Computed values

Within GGA-PBEsol, Au7Cu in C2/m, #12 (+3% (100) biaxial strain, out-of-plane dimension fixed) (remark: doubtful: the k-mesh, or the interpolation on it, may be too coarse) is found to have an electronic DOS in a window of about ±0.2 eV centered on the Fermi energy of 0.272 states/eV per atom.

Within PET-MAD-S 1.6 (machine-learned potential), VNbCN in P-6m2, #187 is found to have a compression modulus of 235 GPa.

Within GGA-PBEsol, Sr2TiSnO6 in Fm-3m, #225 is found to have an a of 7.955 Å, a mass density of 5.776 g/cc, a nearest-neighbor distance averaged over all atoms of 2.127 Å, a shortest bond length from O to its first coordination sphere of 1.944 Å and a d_max from O to its first coordination shell of 2.033 Å.

Within GGA-PBE, La4Al3FeO12 in Im-3m (remark: doubtful) is found to have an electronic DOS in a window of about ±0.4 eV centered on the Fermi energy of 0.192 states/eV per atom and a degree of spin polarisation around EF of -99.30 %.

Within GFN1-xTB (tight binding), HfTi7N8 in P2/m (-1.5% biaxial strain in the (100) plane) is found to have a strain energy Es of 4.747 meV atom⁻¹ and a mean in-plane stress (negative in compression) of -6.329 GPa.

Within GGA-PBEsol, Ga4Al4P3As5 in Pm, #6 (+0.8% uniaxial deformation along [010]) is found to have an a of 6.804 Å, a lattice constant b of 3.972 Å, a c-axis lattice parameter of 12.95 Å, a mass density of 4.054 g/cc, a nearest-neighbor distance averaged over all atoms of 2.399 Å and a shortest bond length from P to its first coordination sphere of 2.364 Å.

Within PBE+D3(BJ), SbVBi2I2 in P-6m2 is found to have an electronic DOS in a window of about ±0.2 eV centered on the Fermi energy of 0.833 states/eV per atom, a degree of spin polarisation around EF of -5.53 % and a maximum site-projected spin moment of 1.931 μ_B.

Within r2SCAN meta-GGA, NiCu in Pm-3m (at 12 GPa) is found to have a computed VBM–CBM gap of 0.00 eV.

InLuO3 in R32 was studied in GGA-PBEsol (remark: doubtful: it includes the strain energy of another functional's geometry), where its ΔEf equals -2.56 eV atom⁻¹.

Within DFT-LDA, Ba2LaSbO6 in R-3, #148 (-2% (0001) biaxial strain) is found to have a volume of 15.3 Å³/atom.

Within GGA-PBE, 4H-silver in P63/mmc, #194 (strained +1.5% in shear between [0001] and [11-20]) (remark: doubtful: the differences between the cells may be largely numerical noise or rounding) is found to have an electronic DOS in a window of about ±0.2 eV centered on the Fermi energy of 0.282 states/eV per atom.

bcc iron was studied in GGA-PBE, where its volume equals 11.4 Å³/atom. Measurements on Fe (Im-3m) find a volume of 11.84 Å³/atom (diffraction).

Within r2SCAN meta-GGA, alpha′-CoFe (uniaxial strain ∥ [111]: +3%, transverse dimensions constant) is found to have a computed VBM–CBM gap of 0.00 eV. Measurements on unstrained CoFe (phase not stated) find a band gap of 0 eV (metallic, no gap).

Within rev-vdW-DF2, SbB7N8 in Cmm2, #35 is found to have a mass density of 3.482 g/cc, a nearest-neighbor distance averaged over all atoms of 1.498 Å, an a of 5.342 Å, a lattice constant b of 12.04 Å, a c-axis lattice parameter of 4.590 Å and a mean distance d_avg of the 3 nearest atoms from the Sb site of 1.903 Å.

Within DFT-LDA, CuFe7C2 in P4/mmm, #123 is found to have a DOS(EF) of 0.540 states/eV per atom, a degree of spin polarisation around EF of -24.47 % and a maximum site-projected spin moment of 2.950 μ_B.

Within rev-vdW-DF2, NbWS2Te2 in P-6m2 (-3.6% biaxial strain in the (0001) plane) is found to have a (0001) out-of-plane strain of 1.240 %.

TiBiRu2O6 in R3 was studied in r2SCAN meta-GGA, where its DOS(EF) equals 1.114 states/eV per atom.

B2AsSb in P-4m2, #115 (+1% (001) biaxial strain) was studied in GGA-PBE, where its volume equals 16.3 Å³/atom.

Lu4ScGaAl2O12 in R3, #146 (+2.4% uniaxial deformation along [1-100]) was studied in r2SCAN+rVV10, where its volume equals 11.5 Å³/atom.

WZrSi2 in Pmc21, #26 was studied in GGA-PBE, where its electronic DOS in a window of about ±0.2 eV centered on the Fermi energy equals 0.682 states/eV per atom.

Within rev-vdW-DF2, MoSnS4 in P-6m2, #187 (remark: without LO-TO splitting) is found to have a top zone-centre optical mode of 409 cm^-1.

Within SevenNet-0 (machine-learned potential), TiGa3N4 in Pm-3m, #221 is found to have a volume of 9.8 Å³/atom.

platinum diarsenide in Pa-3, #205 was studied in SevenNet-l3i5 (machine-learned potential), where its ΔEf equals -0.53 eV atom⁻¹. Measurements on it find a formation enthalpy of -175.7 kJ/mol, or -0.6071 eV/atom (powder, 298 K, torsion effusion decomposition pressures).

beryllium in P63/mmc, #194 (under an applied pressure of 8 GPa) was studied in RPBE, where its electronic DOS in a window of about ±0.2 eV centered on the Fermi energy equals 0.047 states/eV per atom.